zinc-blende aluminum antimonide
functional: vdW-DF-cx
V/N: 29.4 Å³ per atom
experiment: volume = 28.86 Å³/atom (diffraction)

NdTe2 [P4/nmm]
functional: vdW-DF-cx
V/N: 29.9 Å³ per atom
experiment: volume = 29.30 Å³/atom (diffraction)

KP3Si2 [C2/c, No. 15]
functional: optB88-vdW
V/N: 22.7 Å³ per atom
experiment: volume = 22.44 Å³/atom (296 K, diffraction)

Na2O [Fm-3m]
functional: r2SCAN+D4
V/N: 13.8 Å³ per atom
experiment: volume = 14.25 Å³/atom (diffraction)

rock-salt silver(I) chloride [Fm-3m, No. 225]
functional: hybrid DFT (HSE06)
V/N: 22.1 Å³ per atom
experiment: volume = 21.33 Å³/atom (diffraction)

chalcopyrite AgAlSe2 [I-42d]
functional: MS2
V/N: 24.3 Å³ per atom
experiment: volume = 23.83 Å³/atom (diffraction)

chiolite Al3F14Na5
functional: r2SCAN+D4
V/N: 11.3 Å³ per atom
experiment: volume = 11.63 Å³/atom (diffraction)

NaSi3BO8 [P-1]
functional: DFT-PBE
V/N: 11.8 Å³ per atom
experiment: volume = 11.33 Å³/atom (diffraction)

pyrochlore neodymium zirconate
functional: DFT-PBE
V/N: 14.2 Å³ per atom
experiment: volume = 13.86 Å³/atom (diffraction)

CsIO3 [R3m]
functional: AM05
V/N: 21.1 Å³ per atom
experiment: volume = 20.37 Å³/atom (296 K, diffraction)

Cu2InMn [Fm-3m, No. 225]
functional: revTPSS
V/N: 14.1 Å³ per atom
experiment: volume = 14.80 Å³/atom (diffraction)

CeK2O8P2 [I41/amd, No. 141]
functional: DFT-PBE
V/N: 16.5 Å³ per atom
experiment: volume = 15.86 Å³/atom (diffraction)

K3NaSn3Se8 [P4/nbm]
functional: BLYP
V/N: 35.6 Å³ per atom

C15 LaPt2 [Fd-3m]
functional: PBE0
V/N: 19.8 Å³ per atom
experiment: volume = 19.63 Å³/atom (diffraction)

zincospiroffite (O8Te3Zn2)
functional: DFT (LDA)
V/N: 13.8 Å³ per atom
experiment: volume = 14.82 Å³/atom (diffraction)

chalcopyrite CdGeAs2 [I-42d]
functional: AM05
V/N: 25.1 Å³ per atom

strontium gallate (SrGa2O4) [P21/c, No. 14]
functional: HSE06+D3
V/N: 14.0 Å³ per atom
experiment: volume = 14.42 Å³/atom (diffraction)

Rb3Ti3O(PO4)3(P2O7) [Pca21]
functional: r2SCAN+rVV10
V/N: 13.7 Å³ per atom

Cu [Fm-3m]
functional: MS2
V/N: 11.3 Å³ per atom
experiment: volume = 11.81 Å³/atom (diffraction)

chalcopyrite AgInS2 [I-42d]
functional: r2SCAN+D4
V/N: 24.3 Å³ per atom
experiment: volume = 24.16 Å³/atom (diffraction)

Ba3ClO10P3 [Pca21, No. 29]
functional: optB88-vdW
V/N: 16.7 Å³ per atom
experiment: volume = 16.64 Å³/atom (293 K, diffraction)

YCu [Pm-3m]
functional: DFT (r2SCAN)
V/N: 20.8 Å³ per atom

stibnite Sb2S3 [Pnma]
functional: revPBE
remark: it relaxed far from the starting structure
V/N: 34.4 Å³ per atom
experiment: volume = 24.37 Å³/atom (diffraction)

Al2Gd [Fd-3m, No. 227]
functional: revPBE
V/N: 21.1 Å³ per atom